Q: What does optB88-vdW give for the (010) surface of PdSe2 [Pa-3] (9.0 Å film)?
A: The work function is 4.90 eV.
In experiments on PdSe2 (puckered pentagonal layered, Pbca), the work function is 4.88 eV (film, 20 layers, Kelvin probe force microscopy).